First-principles data

orthorhombic sulfur dioxide (SO2) (Aea2, no. 41), -0.8% uniaxial strain along [100] by rev-vdW-DF2 -> onset of strong absorption (10 per μm) 3.395 eV, reflectance at 589 nm 9.390 %, refractive index at 589 nm 1.884, extinction coefficient at 589 nm 0.000, refractive index at 193 nm 1.654, extinction coefficient at 193 nm 0.018 [experimental value: SO2 (Aea2): refractive index 1.48 (film, at 670 nm, 85 K, two-angle laser interferometry)]
TaRe2Ga (P4/mmm), on the lattice of TaMn2Ga by SCAN -> density of states within about 0.2 eV of the Fermi level 0.636 states/eV per atom, mean Fermi velocity 5.372 10⁵ m/s
Sn5Si3 (P-4m2), +3.38% shear strain between [110] and [001] by PBEsol -> density of states within about 0.2 eV of the Fermi level 0.148 states/eV per atom, energy relative to the unstrained cell 3.458 meV/atom, shear stress 1.132 GPa
monoclinic PdCrSe4 (P2/m, no. 10), spins alternating (100) planes by mBEEF (remark: doubtful: it includes the strain energy of another functional's geometry) -> energy relative to the ferromagnetic start 16.94 meV per Cr atom